First-principles data

## ScIn3AlN5 (Imm2), (001)-plane biaxial strain: +1%
LDA results
theoretical smallest direct gap: 0.788 eV

## Ti2V3N5 (P-6m2)
N12-SX results
net moment: 0.2 μB per atom

## SnNbSe4 (C2/m)
rev-vdW-DF2 results
density of states within about 0.2 eV of the Fermi level: 0.483 states/eV per atom

## hexagonal ZrO (P-62m), (0001)-plane biaxial strain: +1.5%
r2SCAN results
volume: 13 Å³ per atom
experiment: unstrained ZrO (Fm-3m): volume 12.33 Å³/atom (diffraction)

## NbMnCoPt (Pmmm)
GAM results
net moment: 0.7 μB per atom

## ZrAuF6 (Fm-3m)
PET-MAD-S 1.6 (machine-learned potential) results
lowest optical phonon at the zone centre (negative if imaginary): -58.31 cm⁻¹

## Y6Sc2CN (P4/mmm), on the lattice of Y6Ga2CN
HSE06 results
density of states within about 0.2 eV of the Fermi level: 0.827 states/eV per atom

## BaSrCa4O6 (C2/m)
PBEsol results
lattice constant a: 18.29 Å
lattice constant b: 3.492 Å
lattice constant c: 6.066 Å
density: 4.373 g/cm³
mean distance to the nearest neighbour: 2.421 Å
β of the conventional cell: 109.4 °

## Mn5Al6 (Immm)
r2SCAN results
volume: 14 Å³ per atom

## SnGe2Br6 (C2/m)
HSE06 results
theoretical smallest direct gap: 2.670 eV
median energy of the optical transitions: 5.802 eV

## CdSnAsSb (Cc), uniaxial [001] strain of +1%
r2SCAN results
lattice constant a: 8.995 Å
lattice constant b: 8.967 Å
lattice constant c: 7.717 Å
density: 5.604 g/cm³
mean distance to the nearest neighbour: 2.697 Å
shortest distance from As to its first shell of neighbours: 2.651 Å

## V2Ni5Pd5 (Pmmm)
LDA results
remark: doubtful: it includes the strain energy of another functional's geometry
energy of formation: -0.1 eV per atom